monoclinic Nb3O8Sn in No. 3
functional: PBEsol
computed band gap: 0.0 eV

hexagonal ordered GaSe0.75S0.25 in No. 186
functional: M06-2X
computed band gap: 4.1 eV

LiTaO3 in P4/mbm
functional: GW (G₀W₀@PBE)
computed band gap: 3.6 eV
experiment: LiTaO3 (R3c): band gap = 4.7 eV

tetragonal Ge2Pt2Y in No. 129, pressure: 9 GPa
functional: r2SCAN-L
computed band gap: 0.0 eV

SnGe2S4Te2 in Cm
functional: LDA
computed band gap: 0.0 eV

trigonal PbSeTeZn in No. 156, in the unit cell of PbCdSeTe
functional: HSE06@PBE
computed band gap: 1.2 eV

rhombohedral BaGa2GeO6 in No. 148
functional: LDA
computed band gap: 3.3 eV

hexagonal Kr in No. 194
functional: r2SCAN+D4
computed band gap: 8.1 eV
experiment: Kr (solid, Fm-3m): band gap = 11.7 eV (20 K, optical absorption)

tetragonal Co2FeGe in No. 123, +1.6% equibiaxial strain in (001)
functional: PBEsol+SOC
computed band gap: 0.0 eV

ScRuZn5 in P4/mmm, +2.4% biaxial strain in the (001) plane, other dimensions held
functional: MS-PBEl
computed band gap: 0.0 eV

orthorhombic GeNbPt in No. 62
functional: r2SCAN+SOC
computed band gap: 0.0 eV
experiment: band gap = 0 eV (metallic, no gap)

austenite (Fe), -1.5% uniaxial strain parallel to [110]
functional: HSE06
computed band gap: 0.0 eV
experiment: unstrained Fe (gamma, Fm-3m): band gap = 0 eV (metallic, no gap)

monoclinic Co7Ge4Ni in No. 12
functional: r2SCAN
computed band gap: 0.0 eV

orthorhombic CCr2N3Ti2 in No. 35, +0.5% uniaxial strain parallel to [001]
functional: HSE06
computed band gap: 0.0 eV

orthorhombic NbTa2W5 in No. 65
functional: r2SCAN+SOC
computed band gap: 0.0 eV

monoclinic AlBiO3 in No. 11
functional: HSE06
computed band gap: 3.9 eV